compound & symmetry & case & experiment & method & result \\
\hline
In2Y3Al3N8 & Pm, monoclinic & - & - & PET-OMat-S (machine-learned potential) & energy of formation -1.03 eV per atom \\
ZnSiN2 & R3m, rhombohedral & - & - & PET-MAD-S 1.6 (machine-learned potential) & lowest optical phonon at the zone centre (negative if imaginary) 181.4 cm⁻¹ \\
NiSnP2O8 & C2/m, monoclinic & - & - & DFT-LDA & energy of formation -2.02 eV per atom \\
KEuPd5Cu5 & Cmm2 & - & - & r2SCAN meta-GGA & volume 16.9 Å³ per atom \\
Co2C & Pnnm, orthorhombic & shear strain of +3% between the [001] and [010] directions & - & GGA-PBEsol & density of states within about 0.2 eV of the Fermi level 0.942 states/eV per atom; energy relative to the unstrained cell 2.649 meV/atom; shear stress 3.172 GPa \\
ZnMn2Te4 & Fd-3m, cubic & - & - & GGA-PBEsol & density of states within about 0.4 eV of the Fermi level 0.492 states/eV per atom; spin polarisation near the Fermi level 38.00 %; largest spin moment on one atom 3.673 μB \\
PbZnSe2 & R-3m & at 1 GPa & - & GGA-PBEsol & density of states within about 0.2 eV of the Fermi level 0.060 states/eV per atom \\
W2S3Se & Pmm2 & +2% uniaxial strain along [001] & - & PET-OMAD-S+D3(BJ) (machine-learned potential) & lowest optical phonon at the zone centre (negative if imaginary) 30.39 cm⁻¹ \\
Ge2Mo3C3Sn2 & P3m1, trigonal & - & - & WC & density of states within about 0.2 eV of the Fermi level 0.529 states/eV per atom \\
Ge3Si3N8 & Pm, monoclinic & -1% uniaxial strain parallel to [001] & - & GGA-PBEsol & lattice constant a 7.827 Å; lattice constant b 2.999 Å; lattice constant c 7.769 Å; density 4.331 g/cm³; mean distance to the nearest neighbour 1.767 Å; shortest distance from N to its first shell of neighbours 1.733 Å \\
Ba2CaWO6 & I4/m, tetragonal & - & volume = 14.76 Å³/atom (diffraction) & vdW-DF-C09 & volume 14.7 Å³ per atom \\
Sb2Te3 & - & nanosheet, +1.6% uniaxial strain along the shortest lattice vector & - & GGA-PBE & ionization potential 5.04 eV \\
pyrite-type HAlO2 & - & Pa-3 starting geometry & - & HSE06@PBE & theoretical smallest direct gap 7.330 eV \\
γ-VH2 & Fm-3m, cubic & - & - & DFT-LDA & elastic constant C44 104.7 GPa; Poisson's ratio (Hill average) 0.287; longitudinal speed of sound in a polycrystal 8.188 km/s; transverse speed of sound in a polycrystal 4.479 km/s; elastic Debye temperature 823.4 K \\
TaTe4 & P4/mcc, tetragonal & - & TaTe4 (P4cc): volume = 28.89 Å³/atom (diffraction) & GGA-PBEsol & volume 28.5 Å³ per atom \\
CdI2-type SnSe2 & - & biaxially strained by -1% in the (0001) plane & - & vdW-DF & lowest optical phonon at the zone centre (negative if imaginary) 110.1 cm⁻¹ \\
PbSi7C4Ge4 & P3m1, trigonal & at a pressure of 2.5 GPa & - & GGA-PBEsol & lattice constant a 3.230 Å; lattice constant c 26.68 Å; density 5.116 g/cm³; mean distance to the nearest neighbour 2.084 Å; shortest distance from Pb to its first shell of neighbours 2.966 Å; longest distance from Pb to its first shell of neighbours 3.230 Å \\
MoCo9 & P-6m2, hexagonal & biaxially strained by -0.8% in the (0001) plane & - & GGA-PBEsol & net moment 1.32 μB per atom \\
MgLu2O4 & I4/mmm, tetragonal & - & - & HSE06@PBE & theoretical smallest direct gap 5.406 eV \\
Zn2SSe & P-4m2, tetragonal & biaxially strained by -1.5% in the (110) plane & - & PBE+D3(BJ) & hole mass (harmonic mean over directions) 0.322 m_e; energy relative to the unstrained cell 2.508 meV/atom; mean in-plane stress, positive in tension -1.272 GPa \\
WSTe & R3m, rhombohedral & biaxially strained by -0.5% in the (0001) plane & - & r2SCAN+rVV10 & energy relative to the unstrained cell 0.776 meV/atom; mean in-plane stress, positive in tension -1.127 GPa \\
MgZn7O8 & Pm, monoclinic & -1% uniaxial strain parallel to [001] & - & GGA-PBE & volume 12.3 Å³ per atom \\
La3Al3N2O6 & Cm, monoclinic & +2.4% uniaxial strain parallel to [001] & - & HSE06@PBE & theoretical band gap 3.62 eV \\
WZ InAs & - & biaxially strained by -1.5% in the (0001) plane & - & PET-OMAD-S (machine-learned potential) & energy relative to the unstrained cell 4.478 meV/atom; mean in-plane stress, positive in tension -1.716 GPa \\